| formula | symmetry | case | theory | remark | result | experimental value |
|---|---|---|---|---|---|---|
| Au₃CaMg₂ | P4/mmm | - | DFT-PBEsol | - | electronic DOS in a window of about ±0.2 eV centered on the Fermi energy 0.359 states/eV per atom | - |
| AsB₂Sb | R3m | - | r2SCANh | - | calculated band gap 1.30 eV | - |
| Sc2GaAlN4 | P4/mmm | at 3 GPa | HSE12 | - | calculated band gap 2.06 eV | - |
| RuS2 | P42/mnm | - | DFT-r2SCAN | - | density 5.274 g/cm³; mean nearest-neighbor separation 2.321 Å; unit-cell edge length a 5.341 Å; cell length c 3.646 Å; average distance from the S site to its 3 nearest neighbors 2.329 Å | RuS2 (laurite, Pa-3): density = 6.248 g/cm³ (X-ray density) |
| B20 nickel monosilicide | P2₁3 | - | DFT-HSE06 | - | calculated band gap 0.00 eV | NiSi (Pnma): band gap = 0 eV (a metal, no gap) |
| Pb₄SeSnTe₄ | C2/m | uniaxially strained by +2% along [001] | MACE-MPA-0 (machine-learned potential) | - | cell volume per atom 34.0 Å³/atom | - |
| B19 VPt | Pmma | +4.5% uniaxial strain along [001] | MEAM (force field) | - | cell volume per atom 14.3 Å³/atom | unstrained VPt (P4/mmm): volume = 14.08 Å³/atom (diffraction) |
| GeLiN | P6₃mc | - | DD-r2SCANH | - | calculated band gap 2.56 eV | - |
| gamma'-molybdenum monocarbide | - | P = 8 GPa | r2SCAN+SOC | - | cell volume per atom 10.2 Å³/atom | - |
| WC-type niobium mononitride | - | +4.5% [112̄0]/[11̄00] shear strain | PBEsol+DMFT | - | maximum PM-phase persistent d-shell moment 0.067 Bohr magnetons; largest instantaneous d-shell magnetic moment 1.566 Bohr magnetons; quasiparticle mass enhancement 1.069 | - |
| H₄Li₂Mg | I4/mmm | - | PET-OMat-S+D3(BJ) (machine-learned potential) | - | lowest zone-center optical phonon frequency (negative if imaginary) -313.5 cm-1 | - |
| Br₂CsFSn | P2₁/m | P = 3 GPa | MACE-MPA-0 (machine-learned potential) | - | cell volume per atom 28.6 Å³/atom | - |
| AgAlSiTeSe3 | P1 | - | DFT-PBEsol | doubtful | me* 0.20 m_0 | - |
| Ag₂CoCuN₂Pb₄ | I4/mmm | - | r2SCAN+rVV10 | - | electronic DOS in a window of about ±0.2 eV centered on the Fermi energy 0.428 states/eV per atom | - |
| CuHfSc₂ | P4/mmm | - | DFT-PBEsol | - | bulk modulus B0 87 GPa | - |
| Al₃Nb₂V | C2/m | - | SCAN+rVV10 | - | cell volume per atom 15.7 Å³/atom | - |
| NbPt₃Se₂Te₆ | P3m1 | - | r2SCAN+rVV10+SOC | - | formation energy -0.16 eV/atom | - |
| GeHf₂N₄ | I4̄2d | uniaxially strained by -2.4% along [001] | DD-RSH-CAM | - | calculated Eg (direct) 3.049 eV | - |
| Cl₂FRb | P4/mmm | - | DFT-PBEsol | - | formation energy -1.44 eV/atom | - |
| AuInPd₂ | P4/mmm | - | SCAN+rVV10 | - | calculated band gap 0.00 eV | - |
| CaO₆SeSn | P312 | - | DFT-PBEsol | - | elastic constant C13 53.63 GPa; elastic constant C33 118.1 GPa; elastic constant C44 43.32 GPa; polycrystalline Poisson's ratio ν (Hill average) 0.288; polycrystalline P-wave velocity 6.063 km s⁻¹; transverse sound velocity vt of the polycrystalline aggregate 3.311 km s⁻¹ | - |
| NaCaAt3 | P63/mmc | - | DD-r2SCANH | - | calculated band gap 3.64 eV | - |
| BaCaNbO₆Sc | F4̄3m | - | DFT-PBEsol | - | cell volume per atom 13.2 Å³/atom | - |
| OS₂Y₂ | Cmc2₁ | - | MACE-MPA-0+D3(BJ) (machine-learned potential) | - | cell volume per atom 19.2 Å³/atom | OS2Y2 (P21/c): volume = 19.20 Å³/atom (293 K, diffraction) |